{"formula": "CaAg2S2", "sg": "P-3m1", "xc": "DFT (PBEsol)", "remark": "doubtful", "mean electronic relative permittivity": 7.967, "mean lattice thermal conductivity at 300 K [W/(m K)]": 0.963, "lattice thermal conductivity across the c axis at 300 K [W/(m K)]": 0.976, "lattice thermal conductivity along the c axis at 300 K [W/(m K)]": 0.937, "mean lattice thermal conductivity at 300 K with a single isotope of each element [W/(m K)]": 0.965, "long-wavelength refractive index (mean over directions)": 2.822}
{"formula": "CsRbH4N2", "sg": "Pm", "xc": "MACE-MPA-0+D3(BJ) (machine-learned potential)", "volume [Å³/atom]": 16.6}
{"formula": "SnCd2Te3", "sg": "Pmn2_1", "xc": "hybrid DFT (HSE06)", "volume [Å³/atom]": 39.4}
{"formula": "FrAuS", "sg": "Cmcm", "xc": "DFT (PBEsol)", "energy of formation [eV/atom]": -0.71}
{"formula": "D022 titanium trialuminide", "sg": "I4/mmm", "xc": "DFT (r2SCAN)", "lattice constant a [Å]": 3.821, "lattice constant c [Å]": 8.562, "density [g/cm³]": 3.422, "mean distance to the nearest neighbour [Å]": 2.702, "shortest distance from Al to another atom [Å]": 2.702, "experiment": "a = 3.85, c = 8.6 Å (TiAl3 type (DO22)), density 3.4 g/cm³"}
{"formula": "MnPd2PtO6", "sg": "Cmmm", "case": "(001) biaxial strain, ε = +0.75%", "xc": "hybrid DFT (HSE06)", "volume [Å³/atom]": 11.2}
{"formula": "Na4TlI5", "sg": "Immm", "xc": "DFT (r2SCAN)", "lowest optical phonon at the zone centre (negative if imaginary) [cm⁻¹]": 26.12}
{"formula": "Nb2S", "sg": "P4/nmm", "xc": "r2SCAN+D3(BJ)", "lattice constant a [Å]": 3.331, "lattice constant c [Å]": 9.140, "density [g/cm³]": 7.133, "mean distance to the nearest neighbour [Å]": 2.565}
{"formula": "zincblende indium monobismuthide", "xc": "DFT-LDA", "volume [Å³/atom]": 36.3, "experiment": "InBi (P4/nmm): volume 29.88 Å³/atom (diffraction)"}
{"formula": "KHI2", "sg": "C2/c", "xc": "DFT-LDA", "hole mass (harmonic mean over directions) [m_e]": 0.596}
{"formula": "MgZnHfO4", "sg": "Imma", "xc": "DFT (PBEsol)", "remark": "doubtful: two programs disagree under PBEsol", "mean lattice thermal conductivity at 300 K [W/(m K)]": 10.82, "mean lattice thermal conductivity at 300 K with a single isotope of each element [W/(m K)]": 10.94}
{"formula": "In3GaP2Sb2", "sg": "C2", "xc": "DFT (PBEsol)", "bulk modulus [GPa]": 56}